Simulation summary

According to HSE06, Ba4Sn2O (space group P21/m) has a calculated energy gap of 0.00 eV.
According to HSE06, Li3Tl3CrBr8 (space group C2/m) has a calculated energy gap of 2.25 eV.
At the HSE06 level, half-Heusler LiCdSb shows a calculated energy gap of 1.05 eV.
According to HSE06, Rb2PoI6 (space group I4/m) has a calculated energy gap of 2.44 eV.
Experiment gives TlNi2Se2 (I4/mmm) a band gap of 0 eV (a metal, no gap). According to r²SCAN, TlNi$_2$Se$_2$ (space group I4/mmm) has a calculated energy gap of 0.00 eV.
According to HSE06, Ca4Sn2N (space group I41/amd) has a calculated energy gap of 0.00 eV.
According to HSE06, BaY$_4$Si$_5$O$_{17}$ (space group P2$_1$/m) has a calculated energy gap of 6.64 eV.
According to HSE06, KLiY$_2$O$_4$ (space group Cmcm) has a calculated energy gap of 5.18 eV.